DFT-LDA run on Na2Mg3Te4 (P-43m) finished: lowest zone-center optical phonon frequency (negative if imaginary) = 53.32 cm-1
GGA-PBE run on LiPb2ReO6 (Fm-3m) finished: formation enthalpy = -1.6 eV atom⁻¹
GGA-PBE run on TiNbN2 (P4/mmm), uniaxial [100] strain of +1% finished: length of lattice vector c = 4.320 Å, density = 6.822 g/cm^3, mean nearest-neighbor separation = 2.160 Å, shortest Nb–neighbor distance in the first coordination shell = 2.160 Å, longest Nb bond length in the first coordination shell = 2.181 Å, strain averaged over the two transverse directions = -0.336 %
AM05 run on Ba2TiSnO6 (P4/mmm) finished: calculated Eg = 1.9 eV
CHGNet 0.3.0 (machine-learned potential) run on Ga4As3Bi (Pmm2), at 2 GPa finished: V/N = 25 Å3/atom
GGA-PBEsol run on GaScSi2O7 (C2) finished: hole effective mass (harmonic mean over directions) = 2.250 m_e
GGA-PBEsol run on Cu4TiS4 (I-42m), -3% equibiaxial strain in (001) (remark: doubtful) finished: hole effective mass (harmonic mean over directions) = 1.777 m_e
BLYP run on Mg3ZnN (Pm-3m) finished: V/N = 16 Å3/atom
GFN1-xTB (tight binding) run on GaB3N2As2 (P3m1) finished: calculated Eg = 0.0 eV
rSCAN run on ZrTi3Si4 (Pm), [001]–[010] shear strain: +2.25% finished: electronic DOS in a window of about ±0.2 eV centered on the Fermi energy = 0.286 states/eV per atom
GGA-PBEsol run on HfPtSi (Pnma), +1.5% uniaxial strain along [001] finished: V/N = 16 Å3/atom [lab value: unstrained HfPtSi (Pnma): volume 15.91 Å³/atom (diffraction)]
GGA-PBEsol run on ZrNiGe2Si2 (F222) finished: electronic DOS in a window of about ±0.2 eV centered on the Fermi energy = 0.575 states/eV per atom
r2SCAN meta-GGA run on LuBiTi2O6 (P4/mmm), under 2 GPa pressure finished: V/N = 12 Å3/atom
GGA-PBEsol run on Pd5PtGe3 (Amm2), -1.5% equibiaxial strain in (001) finished: electronic DOS in a window of about ±0.2 eV centered on the Fermi energy = 0.231 states/eV per atom, elastic strain energy = 3.600 meV atom⁻¹, average in-plane stress (tensile positive) = -2.445 GPa
GGA-PBEsol run on Eu2SrIrO6 (Fm-3m) finished: density = 7.732 g/cm^3, mean nearest-neighbor separation = 2.159 Å, lattice constant a = 8.358 Å, mean bond length between the Eu site and its 12 nearest neighbours = 2.960 Å
PET-OMAD-S (machine-learned potential) run on SiMoN2 (R-3m) finished: C44 = 213.4 GPa, isotropic Poisson ratio (VRH) = 0.207, longitudinal sound velocity vl (polycrystalline) = 9.265 km/s, isotropic aggregate VS = 5.631 km/s, ΘD (elastic) = 897.8 K
PET-OMat-S (machine-learned potential) run on hexagonal diamond Sn (P6_3/mmc), -3% equibiaxial strain in (11-20) (remark: without LO-TO splitting) finished: top zone-centre optical mode = 191 cm-1 [lab value: unstrained Sn (β-Sn, I41/amd): highest zone-centre phonon 132.5 cm⁻¹ (Γ5 mode, neutron scattering)]
GGA-PBE run on C54 TiSi2 (Fddd), -1.6% equibiaxial strain in (010) finished: V/N = 14 Å3/atom [lab value: unstrained TiSi2 (Fddd): volume 14.14 Å³/atom (diffraction)]
RPBE run on ThCr2Si2-type BaCo2As2 (I4/mmm) finished: electronic DOS in a window of about ±0.2 eV centered on the Fermi energy = 0.689 states/eV per atom, spin polarization near the Fermi level = 29.85 %, largest single-site spin moment (m_max) = 0.593 μB
GGA-PBEsol run on InBAlN3 (P3m1) finished: hole effective mass (harmonic mean over directions) = 0.567 m_e
GGA-PBEsol run on LaRh3 (R-3m), under 12 GPa pressure finished: V/N = 17 Å3/atom [lab value: LaRh3 (R-3m) at ambient pressure: volume 18.06 Å³/atom (diffraction)]
GGA-PBEsol run on Li2O (Pn-3m) finished: lowest zone-center optical phonon frequency (negative if imaginary) = -87.38 cm-1
GFN1-xTB (tight binding) run on WMoS2Se2 (P3m1), -1.2% equibiaxial strain in (0001) finished: elastic strain energy = 3.207 meV atom⁻¹, average in-plane stress (tensile positive) = -2.397 GPa
PET-OMAD-S+D3(BJ) (machine-learned potential) run on NaCdP (P63mc) finished: arithmetic mean of the Voigt and Reuss shear moduli = 18.48 GPa, Young's modulus (Voigt–Reuss–Hill average) = 46.77 GPa, C11 = 105.1 GPa, C12 = 36.32 GPa, C13 = 9.58 GPa, C33 = 33.92 GPa